First-principles data

zirconium digermanide in P2₁/m / GGA-PBEsol / volume per atom: 17.8 Å³/atom; vs observed: ZrGe2 (Cmcm): volume = 17.78 Å³/atom (diffraction)
ordered Cs₀.₅Li₁.₅S in P-3m1 / PET-OMat-S (machine-learned potential) / volume per atom: 33.6 Å³/atom